VSiC$_{2}$ in P6$_{3}$mc, no. 186; PET-OMat-S (machine-learned potential); modulus of rigidity (Hill average): 85.60 GPa; VRH-averaged elastic modulus E: 223.9 GPa; C11: 342.3 GPa; C12: 124.8 GPa; C13: 108.6 GPa; C33: 379.4 GPa
LaAlSc2O6 in P-3m1; SevenNet-0 (machine-learned potential) (remark: without LO-TO splitting); highest Γ-point phonon frequency: 637 cm⁻¹
Cu$_{2}$ScAlO$_{4}$ in P$\bar{3}$m1, no. 164; GW (G0W0 from PBE); calculated E$_{g}$ (direct): 3.603 eV
ordered W$_{0.5}$Mo$_{0.5}$S$_{2}$ in R3m, no. 160, +3% biaxial strain in (0001), no Poisson relaxation; PBE+D3(BJ); calculated E$_{g}$: 0.40 eV [experiment: W0.5Mo0.5S2 (R3m): band gap = 2.2 eV (nanostructure, 1 layer, 295 K, scanning tunnelling spectroscopy)]
ordered WGe$_{0.5}$Si$_{1.5}$ in Cmmm, no. 65; DFT (r2SCAN); atomic volume: 13.8 Å³ per atom
A-type Y2O3 in P-3m1, at 10 GPa; DFT (PBE) (remark: without LO-TO splitting); highest Γ-point phonon frequency: 525 cm⁻¹ [experiment: Y2O3 (Ia-3) at ambient pressure: highest zone-centre phonon = 592 cm⁻¹ (powder, Raman)]
ordered Ga$_{0.5}$Sc$_{0.5}$N in P3m1, no. 156, keeping the GaAlN$_{2}$ lattice; GW (G0W0 from PBE); calculated E$_{g}$ (direct): 4.428 eV
HfZr2N3 in P-3m1, +1.5% uniaxial strain along [0001]; DFT (PBE); calculated E$_{g}$: 0.00 eV
HfSnO$_{4}$ in Cmmm, no. 65, (100)-plane biaxial strain: -0.8%; AM05; average electron effective mass: 0.32 m_0
ordered CdSe$_{0.5}$Te$_{0.5}$ in C2/m, no. 12; PET-OMat-S (machine-learned potential) (remark: doubtful: it includes the strain energy of another functional's geometry); E$_{form}$: -0.31 eV/atom
α-LiBi, [100] axis strained by +2.4%, remaining dimensions unchanged; DFT (PBEsol); min. optical phonon freq. at Γ (imag. as negative): 183.6 cm⁻¹
NaBiTi2O6 in C2/m, -2% biaxial strain in the (100) plane; DFT (r2SCAN) (remark: doubtful); hole effective mass (harmonic mean over directions): 1.994 m_0
W$_{2}$Rh$_{3}$Co$_{3}$ in Amm2, no. 38, uniaxial strain ε = +2% along [001]; SevenNet-l3i5 (machine-learned potential); atomic volume: 13.5 Å³ per atom
Pb2TiSnO6 in I4/m; DFT (PBEsol) (remark: doubtful); hole effective mass (harmonic mean over directions): 0.902 m_0
ordered W$_{0.25}$Mo$_{0.75}$ in Cmmm, no. 65, uniaxial strain ε = -4.5% along [010]; DFT (r2SCAN); electronic density of states near the Fermi level (within about 0.2 eV): 0.565 states/eV per atom; mean carrier speed at the Fermi energy: 7.583 10⁵ m/s; stress along the uniaxial loading direction (positive for tension): -14.35 GPa
AlB3N4 in Imm2, at 1.5 GPa; r²SCAN+D3(BJ); largest B–ligand distance in the first coordination shell: 1.507 angstrom; ΔV/V: -3.929 %
rhombohedral BaTiO3 in R3m; GW (G0W0 from PBE); calculated E$_{g}$ (direct): 4.738 eV [experiment: BaTiO3 (P4mm): smallest direct gap = 3.05 eV (298 K, optical absorption)]
cubic TaN; SCAN; atomic volume: 10.5 Å³ per atom [experiment: TaN (P6/mmm): volume = 11.31 Å³/atom (diffraction)]
MgCu2-type ZrZn$_{2}$; r²SCAN+SOC; atomic volume: 16.5 Å³ per atom [experiment: volume = 16.86 Å³/atom (diffraction)]
rock-salt InN, keeping the HfN lattice; DFT (PBE); calculated E$_{g}$ (direct): 1.547 eV [experiment: unstrained InN (P63mc): band gap = 0.7 eV (photoluminescence)]
α-B; GW (G0W0 from PBE); calculated E$_{g}$: 2.05 eV [experiment: B (phase not stated): band gap = 1.55 eV (298 K)]
HfSeS in P$\bar{3}$m1, no. 164, (0001)-plane biaxial strain: +3%; LDA (VWN); average electron effective mass: 0.57 m_0
ordered Cd$_{0.5}$Zn$_{0.5}$S in P3m1, no. 156, +1% biaxial strain in (0001), no Poisson relaxation; DFT (PBEsol) (remark: without LO-TO splitting); highest Γ-point phonon frequency: 327 cm⁻¹
Mg$_{9}$Sm$_{11}$Fe$_{4}$ in Cmmm, no. 65; DFT (PBE); unit-cell parameter a: 14.68 angstrom; cell length b: 22.19 angstrom; unit cell dimension c: 3.783 angstrom